Compound; Symmetry; System; observed; Functional; Remark; Result
InBPAs; P3m1; +1.6% (101̄0) biaxial strain; -; DFT-PBEsol; -; "length of lattice vector c 6.495 Å; D_calc 4.935 g/cm³; average nearest-neighbor distance ⟨dNN⟩ 2.155 Å; shortest In–X distance (X in the first shell) 2.465 Å; longest In–X distance (X = first-shell neighbor) 2.649 Å; lattice strain perpendicular to the (101̄0) planes -1.060 %"
PbZrO₃ (PZO); P4mm; -0.75% (100) biaxial strain; unstrained PbZrO3 (Pbam): density = 8.3 g/cm³; DFT-PBE; -; "length of lattice vector c 4.287 Å; D_calc 7.760 g/cm³; average nearest-neighbor distance ⟨dNN⟩ 2.148 Å; shortest Pb–X distance (X in the first shell) 2.572 Å; longest Pb–X distance (X = first-shell neighbor) 2.582 Å; lattice strain perpendicular to the (100) planes 0.512 %"
ThCr2Si2-type BaRh2As2; I4/mmm; +1% uniaxial strain along [100]; unstrained BaRh2As2 (tetragonal ThCr2Si2 type, I4/mmm): a = 4.053, c = 12.77 Å (single crystal X-ray diffraction); DFT-r2SCAN; -; "length of lattice vector c 12.98 Å; D_calc 7.621 g/cm³; average nearest-neighbor distance ⟨dNN⟩ 2.642 Å; shortest As–X distance (X in the first shell) 2.443 Å; longest As–X distance (X = first-shell neighbor) 2.456 Å; mean lateral strain ε_lat -0.318 %"
Fe₅Pt₃Ni₂; P4/mmm; -4.5% (100) biaxial strain; -; DFT-PBEsol; -; "length of lattice vector c 17.14 Å; D_calc 13.78 g/cm³; average nearest-neighbor distance ⟨dNN⟩ 2.465 Å; shortest Ni–X distance (X in the first shell) 2.410 Å; longest Ni–X distance (X = first-shell neighbor) 2.746 Å; lattice strain perpendicular to the (100) planes 4.377 %"
ScLuO₃; R3̄c; -; -; DFT-PBEsol; doubtful; length of lattice vector c 14.29 Å
β-silicon nitride; -; uniaxial [11̄00] strain of -3%; "unstrained Si3N4 (β, P63/m): a = 7.608, c = 2.91 Å; unstrained Si3N4 (β, hexagonal, P63/m): density = 3.19 g/cm³ (theoretical density)"; DFT-PBE; -; "length of lattice vector c 2.938 Å; D_calc 3.174 g/cm³; average nearest-neighbor distance ⟨dNN⟩ 1.733 Å; shortest N–X distance (X in the first shell) 1.726 Å; longest N–X distance (X = first-shell neighbor) 1.750 Å; mean lateral strain ε_lat 0.832 %"
GaAlO₃; R3̄; +2.4% (101̄0) biaxial strain; -; DFT-PBE; -; "length of lattice vector c 13.73 Å; D_calc 4.941 g/cm³; average nearest-neighbor distance ⟨dNN⟩ 1.912 Å; shortest Al–X distance (X in the first shell) 1.891 Å; longest Al–X distance (X = first-shell neighbor) 2.014 Å; lattice strain perpendicular to the (101̄0) planes -1.556 %"
Ta₃Ru₂; P4/mmm; +0.5% (100) biaxial strain; -; DFT-PBEsol; -; "length of lattice vector c 15.76 Å; D_calc 15.55 g/cm³; average nearest-neighbor distance ⟨dNN⟩ 2.736 Å; shortest Ru–X distance (X in the first shell) 2.714 Å; longest Ru–X distance (X = first-shell neighbor) 3.284 Å; lattice strain perpendicular to the (100) planes -0.956 %"
AgBiO₂; P4mm; -; -; PBE+D3(BJ); doubtful; length of lattice vector c 3.656 Å
monoclinic tungsten(VI) oxide; P2₁/c; +2.4% (100) biaxial strain; "WO3 (monoclinic, P21/c): a = 7.297, b = 7.528, c = 7.68 Å (powder, P21/n setting, XRD Rietveld refinement, on the paper's own axes); unstrained WO3 (P21/c): density = 7.1369 g/cm³ (specific gravity)"; DFT-PBEsol; -; "length of lattice vector c 7.881 Å; D_calc 6.778 g/cm³; average nearest-neighbor distance ⟨dNN⟩ 1.817 Å; shortest O–X distance (X in the first shell) 1.777 Å"
TaSbO₅; Pm; at 12 GPa; -; DFT (LDA); doubtful; "length of lattice vector c 6.228 Å; average nearest-neighbor distance ⟨dNN⟩ 1.886 Å; average Sb-site bond length (6 nearest neighbors) 1.915 Å"
BaCuGaP₂; I4̄m2; uniaxial [100] strain of -0.5%; -; DFT-PBEsol; -; "length of lattice vector c 13.02 Å; D_calc 5.622 g/cm³; average nearest-neighbor distance ⟨dNN⟩ 2.594 Å; shortest Ga–X distance (X in the first shell) 2.421 Å; longest Ga–X distance (X = first-shell neighbor) 2.427 Å"
AlBP₂; P6̄m2; -; -; PBE+D3(BJ); doubtful; length of lattice vector c 6.785 Å
RbC₈ (rubidium graphite); P6/mmm; -1.5% (0001) biaxial strain; -; DFT-PBE; doubtful; "length of lattice vector c 6.001 Å; shortest Rb–X distance (X in the first shell) 3.317 Å; longest Rb–X distance (X = first-shell neighbor) 3.317 Å; lattice strain perpendicular to the (0001) planes 2.878 %"
PbSrHf₂O₆; P4mm; -; -; DFT-PBE; doubtful; length of lattice vector c 8.371 Å
Al₃As₂Sb; I4̄m2; -; -; DFT-PBEsol; doubtful; length of lattice vector c 17.49 Å
HInO₂; Pmn2₁; at 10 GPa; HInO2 (Pmn21): a = 3.27, b = 4.56, c = 5.26 Å (diffraction, on the paper's own axes); DFT-PBE; doubtful; length of lattice vector c 5.245 Å
BaFe₂HfO₆; R3; -1% (101̄0) biaxial strain; -; DFT-PBE; -; "length of lattice vector c 14.41 Å; D_calc 6.939 g/cm³; average nearest-neighbor distance ⟨dNN⟩ 2.030 Å; shortest O–X distance (X in the first shell) 1.921 Å; longest O–X distance (X = first-shell neighbor) 2.287 Å; lattice strain perpendicular to the (101̄0) planes 0.717 %"
GeSc2SeTe3; Imm2; -0.8% uniaxial strain along [010]; -; DFT-r2SCAN; doubtful; "length of lattice vector c 11.65 Å; average nearest-neighbor distance ⟨dNN⟩ 2.822 Å; shortest Ge–X distance (X in the first shell) 2.887 Å; longest Ge–X distance (X = first-shell neighbor) 2.981 Å"
LuOs₃B₂; P6/mmm; +0.8% (101̄0) biaxial strain; unstrained LuOs3B2 (P6/mmm): a = 5.456, c = 3.064 Å (polycrystal, powder XRD); DFT-r2SCAN; -; "length of lattice vector c 3.035 Å; D_calc 16.07 g/cm³; average nearest-neighbor distance ⟨dNN⟩ 2.335 Å; shortest B–X distance (X in the first shell) 2.194 Å; longest B–X distance (X = first-shell neighbor) 2.195 Å; lattice strain perpendicular to the (101̄0) planes -0.727 %"
Ba₄ZrTiSn₂O₁₂; I4/mmm; -1% (100) biaxial strain; -; DFT-PBEsol; -; "length of lattice vector c 16.23 Å; D_calc 6.782 g/cm³; average nearest-neighbor distance ⟨dNN⟩ 2.190 Å; shortest Ti–X distance (X in the first shell) 1.960 Å; longest Ti–X distance (X = first-shell neighbor) 1.993 Å; lattice strain perpendicular to the (100) planes 0.643 %"
Li₄WO₄; I4/m; uniaxial [100] strain of -1.5%; -; DFT-PBEsol; -; "length of lattice vector c 3.246 Å; D_calc 4.939 g/cm³; average nearest-neighbor distance ⟨dNN⟩ 1.904 Å; shortest Li–X distance (X in the first shell) 1.898 Å; longest Li–X distance (X = first-shell neighbor) 2.053 Å"
Hf₃ZrO₈; I4̄2m; +2.4% (100) biaxial strain; -; DFT-PBE; -; "length of lattice vector c 10.73 Å; D_calc 8.886 g/cm³; average nearest-neighbor distance ⟨dNN⟩ 2.062 Å; shortest O–X distance (X in the first shell) 2.048 Å; longest O–X distance (X = first-shell neighbor) 2.086 Å; lattice strain perpendicular to the (100) planes -0.843 %"
Pb2Sn2TeSSe2; P4/mmm; +0.75% biaxial strain in the (100) plane; -; DFT-r2SCAN; -; "length of lattice vector c 37.14 Å; D_calc 6.835 g/cm³; average nearest-neighbor distance ⟨dNN⟩ 3.005 Å; shortest Pb–X distance (X in the first shell) 2.885 Å; longest Pb–X distance (X = first-shell neighbor) 3.283 Å; lattice strain perpendicular to the (100) planes -0.510 %"
Ga₂NP; P4̄m2; uniaxial [100] strain of -2.4%; -; DFT-PBE; -; "length of lattice vector c 5.078 Å; D_calc 4.849 g/cm³; average nearest-neighbor distance ⟨dNN⟩ 2.114 Å; shortest P–X distance (X in the first shell) 2.298 Å; longest P–X distance (X = first-shell neighbor) 2.307 Å; mean lateral strain ε_lat 0.578 %"
cristobalite-like boron phosphate; -; uniaxial [100] strain of +0.5%; "BPO4 (tetragonal, I-4): density = 2.807 g/cm³ (X-ray density, hydrothermally grown); unstrained BPO4 (tetragonal, I-4): a = 4.342, c = 6.645 Å"; DFT-r2SCAN; -; "length of lattice vector c 6.649 Å; D_calc 2.767 g/cm³; average nearest-neighbor distance ⟨dNN⟩ 1.474 Å; mean lateral strain ε_lat -0.002 %"
HfCo6Ge3Si3; P-6m2; +1.5% uniaxial strain along [11-20]; -; DFT-PBEsol; -; "length of lattice vector c 7.607 Å; D_calc 8.606 g/cm³; average nearest-neighbor distance ⟨dNN⟩ 2.388 Å; shortest Co–X distance (X in the first shell) 2.346 Å; longest Co–X distance (X = first-shell neighbor) 2.593 Å; mean lateral strain ε_lat -0.315 %"
Ni6InAs; P4/mmm; -1.2% biaxial strain in the (100) plane; -; DFT-PBEsol; -; "length of lattice vector c 7.112 Å; D_calc 9.664 g/cm³; average nearest-neighbor distance ⟨dNN⟩ 2.473 Å; shortest In–X distance (X in the first shell) 2.559 Å; longest In–X distance (X = first-shell neighbor) 2.622 Å; lattice strain perpendicular to the (100) planes 1.480 %"
Be₃Ti; R3̄m; uniaxial [112̄0] strain of +0.8%; "unstrained Be3Ti (NbBe3 type, R-3m): a = 4.49, c = 21.32 Å; unstrained Be3Ti (R-3m): density = 3.008 g/cm³ (X-ray density)"; DFT-PBEsol; -; "length of lattice vector c 21.07 Å; D_calc 3.087 g/cm³; average nearest-neighbor distance ⟨dNN⟩ 2.250 Å; shortest Be–X distance (X in the first shell) 2.132 Å; longest Be–X distance (X = first-shell neighbor) 2.257 Å; mean lateral strain ε_lat -0.163 %"
zhangpeishanite (BaFCl); -; at 4.5 GPa; BaFCl (PbFCl type, P4/nmm) at ambient pressure: c = 7.226 Å; DFT-r2SCAN; doubtful; length of lattice vector c 7.049 Å
Sr₂ZrRuO₆; I4/m; uniaxial [100] strain of +1.2%; -; DFT-PBEsol; -; "length of lattice vector c 8.057 Å; D_calc 5.988 g/cm³; average nearest-neighbor distance ⟨dNN⟩ 2.110 Å; shortest Ru–X distance (X in the first shell) 1.970 Å; longest Ru–X distance (X = first-shell neighbor) 1.977 Å; mean lateral strain ε_lat -0.352 %"
Sc2InN3; P-3m1; +1% biaxial strain in the (10-10) plane; -; DFT-r2SCAN; -; "length of lattice vector c 15.80 Å; D_calc 5.706 g/cm³; average nearest-neighbor distance ⟨dNN⟩ 2.259 Å; shortest N–X distance (X in the first shell) 2.243 Å; longest N–X distance (X = first-shell neighbor) 2.336 Å; lattice strain perpendicular to the (101̄0) planes -0.521 %"